tetragonal In2MgF4 (I4/mmm, #139); r²SCAN+rVV10; crystal density: 4.90 g/cm3; decomposition energy (negative if stable): 122 meV/atom; atomization energy per atom: 4.14 eV/atom
hexagonal PtZr2Hf3Sb3 (P63/mcm, #193); r²SCAN+rVV10; crystal density: 11.41 g/cm3; atomization energy per atom: 5.98 eV/atom; density of states at the Fermi level: 0.565 per eV per atom
tetragonal AlTlF6 (P4122, #91); PBE0; heat of formation: -2.77 eV/atom
tetragonal magnesium diboride (I41/amd, #141); r²SCAN; heat of formation: -0.04 eV/atom; vs lab value: MgB2 (P6/mmm): formation enthalpy = -51.5 kJ/mol (calorimetry)
orthorhombic PbKBrF2 (Cmcm, #63); r²SCAN+rVV10; calculated band-gap energy: 4.62 eV
hexagonal yttrium monotelluride (P63/mmc, #194); r²SCAN; shear modulus: 32 GPa; E-modulus: 82 GPa
Ni7B2C (Cmc21); r²SCAN; volume per atom: 8.9 Å3/atom
Cs2CeCl4F2 (C2/m); r²SCAN+rVV10; heat of formation: -2.84 eV/atom
antiperovskite InSc3C (Pm-3m, #221); r²SCAN; volume per atom: 18.8 Å3/atom
B2 VRu (Pm-3m); PBE; total magnetic moment per atom: 0.30 Bohr magnetons per atom
monoclinic CaLi2B2O5 (P21/m, #11); r²SCAN; volume per atom: 11.0 Å3/atom
tetragonal Sr2As (I4/mmm, #139); r²SCAN; heat of formation: -1.05 eV/atom
tetragonal bismuth copper oxysulfide (P4/nmm, #129); r²SCAN+rVV10; total magnetic moment per atom: 0.00 Bohr magnetons per atom
orthorhombic copper(II) tetracyanonickelate (Cmcm, #63); r²SCAN+rVV10; total magnetic moment per atom: 0.00 Bohr magnetons per atom
orthorhombic TlZn4As3 (Amm2, #38); r²SCAN; crystal density: 6.43 g/cm3; decomposition energy (negative if stable): 26 meV/atom; atomization energy per atom: 2.24 eV/atom
hexagonal U5Si3C (P63/mcm, #193); r²SCAN; volume per atom: 20.3 Å3/atom